First-principles data

Calculations on AlGaNAs (P6̄m2, hexagonal) with PBE yield a volume of 17.2 Å³ per atom.
Calculations on SrSe (Fm3̄m, cubic) with r2SCAN yield a volume of 30.9 Å³ per atom. Experimentally, it has a volume of 30.23 Å³/atom (diffraction).